Computed values

PBEsol predicts that H substituting for O (H_{O}) (site 5 of 7) in Re3MoO12 (No. 65) (4.17% H substitution) (remark: doubtful) has an average DOS within approximately ±0.4 eV of the Fermi level of 0.221 states/eV per atom.
PET-MAD-S 1.6 (machine-learned potential) predicts that W2TeCrO12 (No. 6) has a highest phonon frequency at q = 0 for the cell used in the calculation of 1046 1/cm.
r²SCAN predicts that an ordered Cd0.6Zn0.4S0.6Se0.4(11-20) slab (No. 160) (d_slab = 6.1 Å) has a mean nearest-neighbour (NN) spacing of 2.403 angstrom, a film thickness measured between the outermost atomic centers of 4.692 angstrom and a shortest interatomic distance of 2.252 angstrom.
PBE gives a Cd2ZnSe3(100) slab (No. 119) (d_slab = 8.5 Å) a calculated Eg (direct) of 1.409 eV. When bulk Cd2ZnSe3 (alloy, P63mc) is measured, the band gap is 1.99 eV (295 K, photoluminescence).
PW91 predicts that a rock-salt InTe(001) slab (d_slab = 18.9 Å) has an average DOS within approximately ±0.2 eV of the Fermi level of 0.471 states/eV per atom.
RPBE gives Nowotny–Juza LiZnP a volume per atom of 16.4 Å³/atom. In experiments on LiZnP (F-43m), the volume is 16.08 Å³/atom (diffraction).
PBE+D3(BJ) predicts that a 2D sheet of Ge2P2Te (No. 164) (thickness of 2 layers) has a workfunction of 5.07 eV.
LDA predicts that the (001) surface of rock-salt ScN (Fm-3m) (13.5 Å film) (remark: doubtful: it includes the strain energy of another functional's geometry) has an E_surf of 1.52 J/m^2.
PBE+D3(BJ) predicts that a 2D sheet of As2Te3 (No. 12) (1 ML) has a cleaving energy of 0.57 J/m^2.
r²SCAN+D3(BJ) predicts that Al2CS (P3m1) has a calculated E_gap of 2.03 eV.
PBE+D3(BJ) predicts that CaGa2 (No. 194) has an average DOS within approximately ±0.4 eV of the Fermi level of 0.156 states/eV per atom.
r²SCAN+rVV10 predicts that MoSeTe (No. 62) has an average DOS within approximately ±0.4 eV of the Fermi level of 0.282 states/eV per atom.